DFT results

When WS3 [Pbcn] (at 0.5 GPa) is calculated with r2SCAN+D3(BJ), the volume is 23 Å³ per atom.
We ran r2SCAN on GaZn$_2$AgO$_4$ [I$\bar{4}$2m] (at 8 GPa) and found that its volume is 12 Å³ per atom.
We ran r2SCAN on Ti$_4$O$_5$ [I4/m] (-2% biaxial strain in the (100) plane) and found that its volume is 10 Å³ per atom.
We ran PET-MAD-S 1.6 (machine-learned potential) on Au4AgSb [C2/m] (remark: doubtful: it relaxed to a cell whose proportions differ from the given one's by over 8%) and found that its volume is 19 Å³ per atom.
We ran EAM (force field) on D022 Al$_3$Ta [I4/mmm] and found that its volume is 17 Å³ per atom. In the lab, Al3Ta (I4/mmm) shows a volume of 15.75 Å³/atom (293 K, diffraction).
When Pb$_3$O$_4$ [Pbam] is calculated with r2SCAN, the volume is 17 Å³ per atom. As measured, Pb3O4 (P42/mbc) has a volume of 18.20 Å³/atom (293 K, diffraction).
When C$_6$H$_7$N$_3$OS [P2$_1$/c] (at 4 GPa) is calculated with r2SCAN+D3(BJ), the volume is 9 Å³ per atom. Experiment gives C6H7N3OS (P21/c) at ambient pressure a volume of 10.95 Å³/atom (293 K, diffraction).
We ran HSE06 on Pd$_2$Ni$_2$Pt$_4$Mg [Imm2] and found that its volume is 15 Å³ per atom.
We ran r2SCAN on Ti$_2$NbZr$_3$Ge$_4$ [Amm2] (+1.6% biaxial strain in the (100) plane) and found that its volume is 18 Å³ per atom.
We ran MS-B86bl on Mn$_2$YbGe$_2$ [I4/mmm] (remark: not the ground state) and found that its volume is 17 Å³ per atom. Measurements on Mn2YbGe2 (I4/mmm) find a volume of 17.89 Å³/atom (diffraction).
We ran rev-vdW-DF2 on Bi4Cl2Ru [I4/m, no. 87] and found that its volume is 30 Å³ per atom.
We ran SevenNet-0+D3(BJ) (machine-learned potential) on HfCe$_2$O$_6$ [P$\bar{3}$m1] (-1% uniaxial strain along [0001]) and found that its volume is 12 Å³ per atom.
When ZnCu$_2$CrN [P4/mmm] is calculated with MACE-MPA-0 (machine-learned potential), the volume is 12 Å³ per atom.
We ran PBEsol on In$_2$AlN$_2$P [P3m1] and found that its volume is 16 Å³ per atom.
We ran PBEsol on Bi2O3 [P-421c] and found that its volume is 17 Å³ per atom. In experiments on it, the volume is 16.91 Å³/atom (diffraction).
When c-ZrO$_2$ is calculated with HSE06, the volume is 11 Å³ per atom. Experimentally, it has a volume of 10.99 Å³/atom (diffraction).
When K6GaBAs4 [C2] is calculated with HSE06, the volume is 35 Å³ per atom.
We ran PBEsol on Al$_8$Ga$_2$P$_4$Sb$_5$As [C2] and found that its volume is 25 Å³ per atom.
When Al$_4$GaP$_4$As [R3m] is calculated with HSE06, the volume is 21 Å³ per atom.
We ran MS2 on orthorhombic perovskite TiBaO$_3$ (remark: doubtful) and found that its volume is 13 Å³ per atom. Measurements on it find a volume of 12.85 Å³/atom (diffraction).
We ran WC on Sn$_4$CaSr [P2/m] and found that its volume is 31 Å³ per atom.
We ran r2SCAN+D3(BJ) on VSCl [C2/m] (-0.8% uniaxial strain along [010]) and found that its volume is 18 Å³ per atom.
We ran r2SCAN on SiN [Pnnm] and found that its volume is 12 Å³ per atom.
We ran mBEEF on PbInTe$_2$ [P4/mmm] and found that its volume is 32 Å³ per atom.